First-principles data

formula & space group & system & method & calculated direct gap E$_g$^dir [eV] & measured \\
\hline
InF$_3$ & No. 167 & on the r2SCAN structure & mTASK & 7.06 & band gap 8.2 eV \\
InSb$_2$Se$_4$Br & No. 12 & on the r2SCAN+rVV10 structure & LAK & 1.54 & band gap 1.35 eV (UV-vis diffuse reflectance) \\
La3CuGeSe7 & P63 & on the r2SCAN+rVV10 structure & LC-ωPBE & 6.76 & band gap 2.0 eV (hexagonal, approximate value) \\
C-type La$_2$O$_3$ & - & - & r2SCANh & 4.85 & La2O3 (C-form, Ia-3): optical gap 5.6 eV (film, onset of strong absorption, UV absorption edge) \\
rock-salt AgBr & - & on the r2SCAN structure & DD-RSH-CAM with spin-orbit coupling & 4.30 & AgBr (phase not stated): smallest direct gap 4.44 eV (4.2 K, exciton peak plus binding energy, optical absorption) \\
hexagonal InGaO3 & P63/mmc & - & r2SCAN+D3 & 2.52 & InGaO3 (β-Ga2O3 type, C2/m): band gap 3.3 eV (approximate) \\